Relaxed structures from a DFT study of Cd on Zn's site in ZnSe (F-43m)

They can include metastable forms and reference structures, such as a clean host or a free molecule. Learned potentials proposed many of the starting structures, and made any amorphous part.

A periodic cell (CdSe27Zn26), relaxed in r2SCAN:
54
Lattice="-8.4998 0 8.4998 0 8.4998 8.4998 -8.4998 8.4998 0" pbc="T T T"
Zn -2.859 2.86 0.006
Zn -5.65 5.653 0.006
Zn -5.665 2.833 2.835
Zn -8.489 5.65 2.85
Zn -2.848 0.003 2.851
Zn -0.003 2.858 2.856
Zn -5.643 8.491 2.857
Se -4.247 4.244 4.25
Se -7.081 7.077 4.255
Se -9.916 9.913 4.251
Zn -5.65 0.001 5.65
Zn -8.494 2.86 5.642
Zn -2.858 8.492 5.643
Zn -2.833 2.834 5.667
Zn -11.332 5.672 5.665
Zn -5.666 5.666 5.667
Zn -0.005 5.654 5.652
Zn -8.5 8.504 5.667
Se -7.082 4.247 7.085
Se -9.915 7.079 7.083
Se -4.251 7.077 7.085
Se -12.749 9.912 7.083
Se -7.08 9.914 7.082
Se -9.915 12.744 7.083
Cd -8.506 0.042 8.498
Zn -5.644 2.858 8.496
Zn -8.501 5.67 8.501
Zn -2.847 5.653 8.495
Zn -11.333 8.503 8.499
Zn -5.667 8.505 8.5
Zn -8.499 11.335 8.499
Se -9.916 4.246 9.919
Se -12.747 7.078 9.918
Se -7.081 7.08 9.917
Se -9.917 9.914 9.918
Se -4.248 9.911 9.92
Se -7.079 12.741 9.918
Se -12.746 12.752 9.923
Se -15.489 10 10.01
Se -9.985 15.503 9.992
Zn -11.332 5.668 11.332
Zn -5.668 5.671 11.332
Zn -8.501 8.503 11.332
Zn -11.333 11.338 11.331
Se -9.916 7.078 12.749
Se -7.081 9.91 12.75
Se -9.922 12.751 12.747
Se -12.749 15.575 12.749
Se -12.749 9.923 12.751
Se -15.577 12.751 12.754
Zn -14.168 11.338 14.167
Se -10.011 10.007 15.486
Se -15.512 15.507 15.516
Se -12.751 12.75 15.577

A periodic cell (CdSe27Zn26, charge +2), relaxed in r2SCAN:
54
Lattice="-8.4998 0 8.4998 0 8.4998 8.4998 -8.4998 8.4998 0" pbc="T T T"
Zn -2.799 2.951 0.175
Zn -0.172 2.964 2.805
Zn -2.877 0.013 2.882
Zn -5.639 2.841 2.86
Zn -5.463 8.214 3.037
Se -4.251 4.308 4.248
Se -7.171 7.092 4.226
Se -9.936 9.944 4.219
Zn -3.077 8.207 5.424
Zn -5.621 0.013 5.62
Zn -2.861 2.85 5.639
Zn -5.617 5.79 5.617
Zn -8.499 14.017 5.599
Zn -8.33 2.948 5.703
Zn -11.327 5.664 5.673
Zn -8.54 8.568 5.665
Zn -5.702 11.314 5.698
Se -7.047 4.484 7.039
Se -9.95 7.135 7.05
Se -12.782 9.943 7.061
Se -7.092 9.906 7.089
Se -9.923 12.71 7.076
Se -4.225 7.096 7.166
Se -9.354 1.723 7.651
Zn -5.694 2.966 8.322
Zn -8.501 5.829 8.499
Zn -11.335 8.569 8.458
Zn -5.67 8.568 8.534
Zn -8.502 11.323 8.498
Zn -11.398 14.016 8.503
Zn -5.595 14.001 8.496
Cd -8.493 16.3 8.507
Se -16.119 10.246 9.375
Se -12.777 7.094 9.826
Se -7.051 7.134 9.947
Se -9.911 9.906 9.907
Se -4.217 9.934 9.938
Se -12.831 12.654 9.934
Se -7.074 12.701 9.925
Se -9.959 4.484 9.955
Se -10.116 15.31 10.128
Zn -5.673 5.671 11.325
Zn -8.467 8.566 11.328
Zn -11.301 11.314 11.297
Zn -11.387 5.79 11.377
Zn -8.501 14.001 11.406
Se -12.765 9.918 12.734
Se -15.564 12.655 12.669
Se -9.837 7.095 12.772
Se -7.065 9.935 12.78
Se -9.937 12.642 12.837
Se -12.748 15.546 12.752
Se -15.373 15.31 15.381
Se -12.662 12.641 15.563

A periodic cell (CdSe64Zn63), relaxed in r2SCAN with forces of up to 0.10 eV/Å left:
128
Lattice="-11.333 0 11.333 0 11.333 11.333 -11.333 11.333 0" pbc="T T T"
Zn -2.871 2.873 0.002
Zn -5.671 5.671 0.009
Zn -8.47 8.472 0.004
Zn -5.668 2.835 2.835
Zn -8.497 5.664 2.835
Zn -2.835 5.67 2.835
Zn -5.663 8.498 2.835
Zn -2.864 0.002 2.865
Zn -0.002 2.872 2.87
Zn -11.329 8.47 2.863
Zn -8.465 11.33 2.868
Se -4.25 4.248 4.251
Se -7.083 7.08 4.251
Se -9.913 9.911 4.253
Se -12.75 12.75 4.252
Zn -5.667 0.009 5.667
Zn -8.498 2.835 5.665
Zn -2.835 2.836 5.669
Zn -11.324 5.67 5.663
Zn -5.667 5.667 5.667
Zn -0.008 5.671 5.67
Zn -14.168 8.499 5.668
Zn -8.498 8.498 5.67
Zn -2.835 8.499 5.664
Zn -11.332 11.334 5.668
Zn -5.667 11.325 5.666
Se -7.083 4.247 7.084
Se -9.916 7.081 7.085
Se -4.25 7.08 7.084
Se -12.751 9.913 7.082
Se -7.083 9.913 7.086
Se -15.582 12.748 7.084
Se -9.915 12.749 7.083
Se -12.75 15.58 7.085
Zn -8.469 0.003 8.469
Zn -5.664 2.836 8.498
Zn -11.332 2.872 8.463
Zn -14.169 5.671 8.497
Zn -8.498 5.67 8.499
Zn -2.835 5.665 8.498
Zn -16.998 8.499 8.497
Zn -11.334 8.502 8.5
Zn -5.669 8.499 8.499
Zn -0.003 8.472 8.47
Zn -14.166 11.334 8.5
Zn -8.5 11.335 8.5
Zn -2.87 11.331 8.463
Zn -11.332 14.168 8.5
Se -9.915 4.248 9.914
Se -12.751 7.08 9.916
Se -7.084 7.082 9.917
Se -15.585 9.913 9.915
Se -9.916 9.915 9.917
Se -4.25 9.913 9.915
Se -12.749 12.748 9.917
Se -7.082 12.749 9.916
Se -18.414 12.751 9.916
Se -15.582 15.58 9.916
Se -9.915 15.582 9.916
Se -12.752 18.412 9.916
Cd -11.336 0.021 11.332
Zn -8.464 2.872 11.331
Zn -11.333 5.669 11.332
Zn -5.663 5.67 11.325
Zn -14.167 8.502 11.332
Zn -8.5 8.502 11.334
Zn -2.863 8.471 11.331
Zn -16.999 11.335 11.333
Zn -11.333 11.335 11.333
Zn -5.668 11.335 11.333
Zn -14.166 14.168 11.334
Zn -8.5 14.168 11.332
Zn -11.333 17 11.333
Se -12.751 4.25 12.752
Se -15.581 7.082 12.75
Se -9.915 7.08 12.751
Se -18.413 9.912 12.754
Se -12.75 9.915 12.75
Se -7.081 9.914 12.752
Se -15.584 12.749 12.751
Se -9.916 12.748 12.751
Se -4.25 12.749 12.751
Se -18.392 15.604 12.756
Se -12.75 15.582 12.751
Se -7.082 15.579 12.752
Se -15.6 18.396 12.756
Se -9.913 18.411 12.753
Se -12.842 21.155 12.845
Se -21.148 12.851 12.853
Zn -8.497 5.671 14.169
Zn -11.332 8.502 14.166
Zn -5.668 8.499 14.169
Zn -14.167 11.335 14.166
Zn -8.5 11.334 14.166
Zn -16.997 14.171 14.169
Zn -11.334 14.168 14.166
Zn -14.168 16.999 14.168
Se -12.75 7.082 15.582
Se -15.581 9.913 15.582
Se -9.915 9.914 15.585
Se -12.751 12.749 15.584
Se -7.084 12.748 15.582
Se -18.395 12.755 15.605
Se -21.243 15.605 15.607
Se -15.583 15.583 15.584
Se -9.915 15.579 15.583
Se -18.415 18.414 15.584
Se -12.754 18.396 15.6
Se -15.601 21.243 15.603
Zn -8.497 8.499 16.998
Zn -11.333 11.336 16.999
Zn -19.83 14.171 17.002
Zn -14.169 14.171 16.997
Zn -17 17.002 16.999
Se -12.752 9.913 18.415
Se -15.605 12.755 18.394
Se -9.915 12.751 18.416
Se -18.416 15.583 18.416
Se -12.755 15.605 18.392
Se -21.243 18.398 18.4
Se -15.583 18.414 18.416
Se -18.398 21.242 18.399
Zn -17.003 14.171 19.83
Zn -19.831 17 19.831
Se -12.854 12.851 21.147
Se -15.608 15.606 21.244
Se -18.4 18.398 21.244
Se -21.155 21.154 21.156

A periodic cell (CdSe27Zn26), relaxed in HSE06:
54
Lattice="-8.4998 0 8.4998 0 8.4998 8.4998 -8.4998 8.4998 0" pbc="T T T"
Zn -2.859 2.86 0.006
Zn -5.65 5.653 0.006
Zn -5.665 2.833 2.835
Zn -8.489 5.65 2.85
Zn -2.848 0.003 2.851
Zn -0.003 2.858 2.856
Zn -5.643 8.491 2.857
Se -4.247 4.244 4.25
Se -7.081 7.077 4.255
Se -9.916 9.913 4.251
Zn -5.65 0.001 5.65
Zn -8.494 2.86 5.642
Zn -2.858 8.492 5.643
Zn -2.833 2.834 5.667
Zn -11.332 5.672 5.665
Zn -5.666 5.666 5.667
Zn -0.005 5.654 5.652
Zn -8.5 8.504 5.667
Se -7.082 4.247 7.085
Se -9.915 7.079 7.083
Se -4.251 7.077 7.085
Se -12.749 9.912 7.083
Se -7.08 9.914 7.082
Se -9.915 12.744 7.083
Cd -8.506 0.042 8.498
Zn -5.644 2.858 8.496
Zn -8.501 5.67 8.501
Zn -2.847 5.653 8.495
Zn -11.333 8.503 8.499
Zn -5.667 8.505 8.5
Zn -8.499 11.335 8.499
Se -9.916 4.246 9.919
Se -12.747 7.078 9.918
Se -7.081 7.08 9.917
Se -9.917 9.914 9.918
Se -4.248 9.911 9.92
Se -7.079 12.741 9.918
Se -12.746 12.752 9.923
Se -15.489 10 10.01
Se -9.985 15.503 9.992
Zn -11.332 5.668 11.332
Zn -5.668 5.671 11.332
Zn -8.501 8.503 11.332
Zn -11.333 11.338 11.331
Se -9.916 7.078 12.749
Se -7.081 9.91 12.75
Se -9.922 12.751 12.747
Se -12.749 15.575 12.749
Se -12.749 9.923 12.751
Se -15.577 12.751 12.754
Zn -14.168 11.338 14.167
Se -10.011 10.007 15.486
Se -15.512 15.507 15.516
Se -12.751 12.75 15.577

A periodic cell (CdSe27Zn26, charge +2), relaxed in HSE06 with forces of up to 0.23 eV/Å left:
54
Lattice="-8.4998 0 8.4998 0 8.4998 8.4998 -8.4998 8.4998 0" pbc="T T T"
Zn -2.799 2.947 0.175
Zn -0.173 2.959 2.805
Zn -2.877 0.011 2.881
Zn -5.642 2.842 2.86
Zn -5.473 8.233 3.027
Se -4.252 4.315 4.248
Se -7.167 7.103 4.216
Se -9.936 9.94 4.217
Zn -3.063 8.229 5.436
Zn -5.621 0.01 5.62
Zn -2.859 2.851 5.639
Zn -5.625 5.793 5.623
Zn -8.494 14.015 5.593
Zn -8.328 2.945 5.701
Zn -11.327 5.664 5.673
Zn -8.539 8.568 5.665
Zn -5.702 11.313 5.697
Se -7.05 4.478 7.044
Se -9.952 7.137 7.049
Se -12.783 9.941 7.061
Se -7.09 9.904 7.088
Se -9.923 12.717 7.078
Se -4.216 7.107 7.163
Se -9.334 1.706 7.668
Zn -5.694 2.96 8.323
Zn -8.502 5.834 8.498
Zn -11.336 8.569 8.459
Zn -5.67 8.568 8.535
Zn -8.502 11.324 8.498
Zn -11.405 14.016 8.509
Zn -5.59 14.002 8.489
Cd -8.491 16.285 8.508
Se -7.643 1.725 9.353
Se -12.786 7.103 9.83
Se -7.051 7.135 9.948
Se -9.912 9.904 9.907
Se -4.216 9.933 9.937
Se -12.836 12.644 9.937
Se -7.074 12.71 9.923
Se -9.954 4.479 9.95
Se -10.107 15.319 10.12
Zn -5.673 5.671 11.325
Zn -8.466 8.567 11.329
Zn -11.302 11.313 11.297
Zn -11.379 5.794 11.372
Zn -8.507 14 11.412
Se -12.765 9.915 12.734
Se -15.562 12.646 12.664
Se -9.838 7.106 12.782
Se -7.065 9.932 12.783
Se -9.939 12.632 12.842
Se -12.747 15.546 12.752
Se -15.383 15.319 15.389
Se -12.657 12.631 15.562

A periodic cell (CdSe27Zn26, charge +2), relaxed in DD-RSH-CAM:
54
Lattice="-8.4998 0 8.4998 0 8.4998 8.4998 -8.4998 8.4998 0" pbc="T T T"
Zn -2.799 2.942 0.18
Zn -0.178 2.956 2.805
Zn -2.88 0.012 2.884
Zn -5.639 2.851 2.861
Zn -5.501 8.267 3
Se -4.251 4.325 4.248
Se -7.174 7.113 4.212
Se -9.94 9.945 4.221
Zn -3.037 8.263 5.463
Zn -5.618 0.012 5.617
Zn -2.861 2.859 5.638
Zn -5.623 5.808 5.622
Zn -8.493 14.008 5.582
Zn -8.323 2.941 5.702
Zn -11.326 5.664 5.674
Zn -8.541 8.569 5.666
Zn -5.702 11.313 5.697
Se -7.05 4.487 7.043
Se -9.952 7.136 7.048
Se -12.78 9.944 7.057
Se -7.092 9.905 7.09
Se -9.922 12.721 7.078
Se -4.211 7.118 7.17
Se -9.338 1.676 7.665
Zn -5.693 2.957 8.318
Zn -8.502 5.833 8.498
Zn -11.335 8.57 8.457
Zn -5.67 8.569 8.537
Zn -8.502 11.325 8.498
Zn -11.416 14.008 8.51
Zn -5.578 13.993 8.488
Cd -8.489 16.241 8.511
Se -16.141 10.198 9.355
Se -12.79 7.114 9.823
Se -7.05 7.135 9.949
Se -9.911 9.905 9.906
Se -4.22 9.936 9.941
Se -12.842 12.638 9.94
Se -7.076 12.713 9.923
Se -9.955 4.487 9.951
Se -10.126 15.301 10.138
Zn -5.674 5.67 11.325
Zn -8.464 8.568 11.328
Zn -11.302 11.313 11.297
Zn -11.38 5.809 11.374
Zn -8.508 13.993 11.423
Se -12.766 9.919 12.733
Se -15.559 12.64 12.658
Se -9.832 7.117 12.786
Se -7.061 9.937 12.779
Se -9.942 12.626 12.848
Se -12.748 15.541 12.751
Se -15.364 15.301 15.37
Se -12.651 12.624 15.558

A periodic cell (CdSe27Zn26), relaxed in DD-RSH-CAM with forces of up to 0.14 eV/Å left:
54
Lattice="-8.4998 0 8.4998 0 8.4998 8.4998 -8.4998 8.4998 0" pbc="T T T"
Zn -2.855 2.858 0.005
Zn -5.655 5.657 0.007
Zn -2.845 0.002 2.847
Zn -5.664 2.831 2.834
Zn -8.49 5.655 2.845
Zn -2.832 5.666 2.834
Zn -0.005 2.856 2.855
Zn -5.646 8.49 2.853
Se -9.916 9.911 4.25
Se -4.25 4.245 4.252
Se -7.08 7.077 4.253
Zn -8.495 2.856 5.645
Zn -2.854 8.491 5.645
Zn -5.654 0.003 5.655
Zn -2.832 2.834 5.666
Zn -11.33 5.672 5.667
Zn -5.666 5.667 5.669
Zn -0.007 5.656 5.655
Zn -8.499 8.502 5.666
Zn -5.669 11.335 5.669
Se -7.082 4.244 7.084
Se -9.915 7.083 7.086
Se -4.248 7.078 7.084
Se -12.75 9.913 7.082
Se -7.084 9.912 7.086
Se -9.917 12.746 7.084
Cd -8.504 0.038 8.497
Zn -5.646 2.854 8.496
Zn -8.499 5.669 8.498
Zn -2.844 5.657 8.495
Zn -11.335 8.504 8.499
Zn -5.665 8.502 8.5
Zn -8.499 11.337 8.5
Se -9.914 4.246 9.917
Se -12.746 7.077 9.918
Se -7.085 7.083 9.916
Se -9.914 9.912 9.915
Se -4.245 9.911 9.917
Se -12.746 12.75 9.921
Se -7.079 12.744 9.919
Se -15.504 9.988 9.998
Se -9.971 15.519 9.976
Zn -5.668 5.673 11.33
Zn -8.5 8.504 11.334
Zn -11.33 11.335 11.33
Se -9.915 7.078 12.749
Se -12.75 9.921 12.749
Se -9.919 12.751 12.746
Se -7.081 9.913 12.753
Se -15.577 12.753 12.754
Se -12.75 15.578 12.752
Se -9.999 9.992 15.502
Se -15.524 15.518 15.526
Se -12.754 12.754 15.579
